| formula | space group | case | theory | remark | result | expt. |
|---|---|---|---|---|---|---|
| (1 0 0) Cs3Rb2I5 surface | C2/m | film thickness 7.6 Å | HSE06 | - | calculated energy gap 3.6 eV | - |
| (10-11) Cr2Pd2C surface | R-3m | film thickness 7.2 Å | r2SCAN | doubtful: the reference from which the result counts may be unsound | γ_surf 1.4 J/m2 | - |
| RhPt2Ga2 | P-3m1 | neutral Ga antisite on the Pt site (GaPt), calculated in a cell of 45 atoms | HSE06 | - | density of states within about 0.4 eV of the Fermi energy 0.184 states/eV per atom | - |
| CeRu2Ge2 | I4/mmm | neutral Ge antisite on the Ru site (GeRu), calculated in a cell of 25 atoms | PBEsol+SOC | - | density of states within about 0.4 eV of the Fermi energy 1.597 states/eV per atom; cell spin magnetic moment 1.709 μB; maximum atom-resolved spin moment 0.311 μB; max. abs. orbital moment on a single atom 0.280 μB | - |
| BiSbSe2Te | R3m | - | HSEsol | - | calculated widest DOS gap near the Fermi level E_F 0.881 eV; calculated E_gap (HOMO-LUMO) 0.881 eV | BiSbSe2Te (tetradymite solid solution, R-3m): band gap 0.3 eV (77 K, scanning tunneling spectroscopy) |
| Mn2Fe4Ga2C | P4/mmm | - | PBEsol | - | ΔE_f -0.2 eV/atom | - |
| Sn5Ge8Si | Cm | neutral Ge vacancy (VGe) (site 6 of 8), 42-atom supercell, elemental reference states | AM05 | doubtful: it includes the strain energy of another functional's geometry | defect formation energy 1.1 eV | - |
| (1 1 0) SrAuAs surface | I41md | film thickness 12.4 Å | BEEF-vdW | doubtful: it includes the strain energy of another functional's geometry | γ_surf 0.5 J/m2 | - |
| ZrSn2SSe5 | Cm | - | PET-OMAD-S+D3(BJ) (machine-learned potential) | - | K_0 43 GPa | - |
| LaY3Hf3ZrO14 | R-3m | - | PBEsol | doubtful | m_h* (harmonic average over directions) 0.769 mₑ | - |
| (0 0 1) ScVSb surface | Pnma | film thickness 12.6 Å | HISS | doubtful: it includes the strain energy of another functional's geometry | γ_surf 1.8 J/m2 | - |
| Mn2AlO6 | - | (10-10) thin film, thickness ≈ 8 Å, indices referred to the ordered cell, Cr substituted for the outermost Mn | HSE06 | doubtful | calculated energy gap 2.3 eV | - |
| CrRh2Sn | P4/mmm | Pt substituting for Rh, 1 in 16 | N12 | - | density of states within about 0.4 eV of the Fermi energy 0.780 states/eV per atom; electron spin polarization in an energy window around E_F 48.69 %; cell spin magnetic moment 28.05 μB; maximum atom-resolved spin moment 3.016 μB | - |
| Ta3V2C5 | C2/m | - | SOGGA | - | density of states within about 0.2 eV of the Fermi energy 0.338 states/eV per atom | - |
| CdHg2ZnS4 | I-42m | - | PBEsol | - | c13 57.31 GPa; c33 78.55 GPa; c44 28.80 GPa; Poisson's ratio (Hill) 0.362; longitudinal sound speed in the polycrystalline material 3.820 km s⁻¹; polycrystalline transverse sound velocity 1.778 km s⁻¹ | - |
| Mg2NH | Fd-3m | - | WC | doubtful: it includes the strain energy of another functional's geometry | ΔE_f -0.6 eV/atom | - |
| Ba4Mg5Y | P4/mmm | (110) surface, 11.6 Å film | PBEsol | - | γ_surf 0.5 J/m2 | - |
| In3GaSe4Te4 | P1 | - | r2SCAN | - | electron band mass 0.22 mₑ | - |
| NaAlSe2 | I-42d | - | PBEsol | - | c44 16.88 GPa | - |
| VTe2 | R3m | - | rev-vdW-DF2 | - | density of states within about 0.2 eV of the Fermi energy 0.490 states/eV per atom; average Fermi velocity 2.427 10⁵ m/s; electron spin polarization in an energy window around E_F -48.01 %; maximum atom-resolved spin moment 0.846 μB | - |
| Ta4NbW11 | P-4m2 | - | r2SCAN | - | density of states within about 0.4 eV of the Fermi energy 0.449 states/eV per atom | - |
| PtNi2Cu3 | P3m1 | (11-20) surface, 3.9 Å film | r2SCAN | - | density of states within about 0.2 eV of the Fermi energy 0.684 states/eV per atom; electron spin polarization in an energy window around E_F -49.00 %; maximum atom-resolved spin moment 1.001 μB | - |
| Zr3NiIrPdAl3 | P-6 | - | vdW-DF | doubtful: it includes the strain energy of another functional's geometry | ΔE_f -0.8 eV/atom | - |
| Ba2ZnAsBi | P21/m | - | SevenNet-0 (machine-learned potential) | - | Debye temperature from elastic constants 141.4 K | - |